Within r2SCANh, Reuss's bound, as under hydrostatic pressure, Ba₂YCu₃O₇ in Pmmm, orthorhombic is found to have a B_0 of 119 GPa. Experimentally, it has a bulk modulus of 103 GPa (oxygen-deficient O7-δ, high-pressure X-ray diffraction).

EuIr₂Si₂ in I4/mmm, tetragonal was studied in DFT (LDA), where its lattice parameter a equals 4.042 Å and its unit-cell parameter c equals 9.991 Å. Measurements on EuIr2Si2 (I4/mmm) find a = 4.066, c = 10.022 Å (10 K, synchrotron powder diffraction).

Bi₂CdS₄ in C2/m, monoclinic (lattice parameters and atomic positions from r2SCAN+rVV10) was studied in DFT-HSE06, where its calculated minimum direct band gap equals 2.14 eV.

hematite (Fe₂O₃) was studied in rVV10, where its mean atomic volume equals 10.1 Å³ per atom. When it is measured, the volume is 10.09 Å³/atom (diffraction).

antifluorite Li₂O was studied in DFT-r2SCAN, where its isotropic modulus of rigidity equals 74.4 GPa, its E (polycrystalline average) equals 173 GPa, its Poisson's ratio of a randomly oriented polycrystal equals 0.160, its stiffness matrix element C11 equals 217 GPa, its stiffness matrix element C12 equals 18.8 GPa and its stiffness matrix element C13 equals 18.8 GPa. Experiment gives it a Young's modulus of 140 GPa (ceramic), a C11 of 202 GPa (300 K, inelastic neutron scattering) and a C12 of 25 GPa.

Within revTPSS, clausthalite (PbSe) is found to have a mean atomic volume of 29.1 Å³ per atom. Experiment gives it a volume of 28.45 Å³/atom (120 K, diffraction).

full-Heusler Ni₂HfSn was studied in r2SCAN0, where its lattice parameter a equals 6.197 Å. As measured, it has a = 6.24 Å (diffraction).

Within DD-r2SCANH, DyNiSb in F4̄3m, cubic (using the r²SCAN-relaxed structure) (remark: 4f levels left out) is found to have a calculated E_gap of 0.58 eV. In experiments on it, the band gap is 0.13 eV (quoted experiment).

zinc-blende BP in F-43m was studied in PBE+D3, where its static dielectric constant ε_0 equals 9.3. Experimentally, BP (F-43m) has a static permittivity of 11 (cubic, 298 K).

Within vdW-DF-cx, IrSn2 in Fm-3m is found to have a mean atomic volume of 21.4 Å³ per atom. In the lab, IrSn2 (Fm-3m) shows a volume of 21.22 Å³/atom (diffraction).

Na₂Ti₂Sb₂O in I4/mmm, tetragonal was studied in BEEF-vdW, where its mean atomic volume equals 20.9 Å³ per atom. In the lab, Na2Ti2Sb2O (I4/mmm) shows a volume of 20.40 Å³/atom (diffraction).

Within OFR2, tetragonal ZrAl₃ is found to have a mean atomic volume of 17.1 Å³ per atom. Experimentally, it has a volume of 17.34 Å³/atom (diffraction).

alpha-KNO₃ in Pnma, orthorhombic was studied in PBE0, where its mean atomic volume equals 16.5 Å³ per atom. Experiment gives it a volume of 15.96 Å³/atom (298 K, diffraction).

Within revPBE, benitoite-type BaTiSi₃O₉ is found to have a stiffness matrix element C33 of 196 GPa, a stiffness matrix element C44 of 51.8 GPa and a stiffness matrix element C66 of 55.8 GPa.

Eu₂O₂(SO₄) in C2/c, monoclinic was studied in PBE+D3, where its longitudinal velocity of sound equals 5.05 km s⁻¹, its shear-wave speed equals 2.55 km s⁻¹ and its Debye temperature T_D equals 365 K. Measurements on Eu2O2(SO4) (C2/c) find a Debye temperature of 360 K (powder, calorimetric, common value for Y, La, Eu compounds, ±50 K).

double perovskite Ba2MgWO6 in Fm-3m was studied in r2SCAN+rVV10, corrected for spin-orbit coupling, where its formation energy per atom equals -3.07 eV/atom.

Within DFT-PBE, YVO₄ in I4₁/amd, tetragonal is found to have a lattice parameter a of 7.191 Å and a unit-cell parameter c of 6.312 Å. In experiments on it, a = 7.107, c = 6.303 Å (295 K, powder XRD).

Within MS2, CaZn₂ in Imma, orthorhombic is found to have a lattice parameter a of 4.503 Å, a unit-cell parameter b of 7.277 Å and a unit-cell parameter c of 7.434 Å. Measurements on CaZn2 (Imma) find a = 4.591, b = 7.337, c = 7.667 Å (on the paper's own axes).

InBr in Cmcm, orthorhombic was studied in DFT-PBEsol, where its lattice parameter a equals 4.472 Å, its unit-cell parameter b equals 12.033 Å and its unit-cell parameter c equals 4.497 Å. Experimentally, it has a = 4.46, b = 12.39, c = 4.73 Å (diffraction, on the paper's own axes).

Within PET-OMATPES (a learned potential that was trained on r2SCAN), at its own relaxed structure and not DFT's, ScCo₂ in Fd3̄m, cubic is found to have a formation energy per atom of -0.28 eV/atom. As measured, it has a formation enthalpy of -97.49 kJ/mol (powder, direct synthesis calorimetry).

Within r2SCAN-L, B20 OsSi is found to have a mean atomic volume of 13.7 Å³ per atom. Measurements on OsSi (P213) find a volume of 13.22 Å³/atom (diffraction).

Within HSEsol, Ni3Sn-type LaAl₃ in P6₃/mmc, hexagonal is found to have a formation energy per atom of -0.52 eV/atom. In experiments on LaAl3 (P63/mmc), the formation enthalpy is -176 kJ/mol, or -0.456 eV/atom (powder, direct calorimetry).

Li₃NiCoMnO₆ in C2, monoclinic was studied in MS2, where its spin magnetic moment μ_S on the nickel atom equals 1.56 μB and its spin magnetic moment μ_S on the manganese atom equals 2.39 μB.

perovskite GdScO₃ was studied in r2SCANh (remark: in its own antiferromagnetic order), where its magnetization M equals 0.00 μ_B/atom.